Simulation summary

Formula & Space group & System & Theory & Remark & Result & measured \\
\hline
Zr4Ru & I4/m & (100) surface, 11.7 Å film & optB88-vdW & - & density of states N(E) averaged over approximately E_F ± 0.2 eV 1.221 states/eV per atom & - \\
scandium germanide ScGe2 & C2/c & - & DFT (PBEsol) & - & density of states N(E) averaged over approximately E_F ± 0.4 eV 0.399 states/eV per atom & - \\
indium tin selenide InSn3Se4 & P4/mmm & (110) surface plane, thickness t = 5.9 Å & DFT (LDA) & doubtful & work function φ 4.5 eV & - \\
VMo2CrN4 & P-6m2 & (11-20) surface, 4.1 Å film & mBEEF & doubtful & density of states N(E) averaged over approximately E_F ± 0.2 eV 0.575 states/eV per atom & - \\
TiTaPtAl3 & Amm2 & Au substituting for Pt, 1 in 6 & DFT (LDA) & doubtful: it includes the strain energy of another functional's geometry & energy of substitution 0.8 eV & - \\
Ti-Ni-Al compound Ti2NiAl & I4/mmm & - & hybrid DFT (HSE06) & - & density of states N(E) averaged over approximately E_F ± 0.2 eV 0.652 states/eV per atom & - \\
Hf-Co-Pd compound Hf6CoPd2 & Amm2 & (010) surface plane, thickness t = 13.7 Å & r²SCAN+rVV10 & doubtful: it includes the strain energy of another functional's geometry & γ_surf 1.8 J/m^2 & - \\
tetradymite-type Sb2SeTe2 & - & Hf_Sb defect, site fraction 1/14 & HSE06+D3(BJ) & doubtful: the k-mesh, or the interpolation on it, may be too coarse & calculated maximum gap around the Fermi energy 0.573 eV & undoped Sb2SeTe2 (R-3m): band gap 0.34 eV (296 K, optical transmission) \\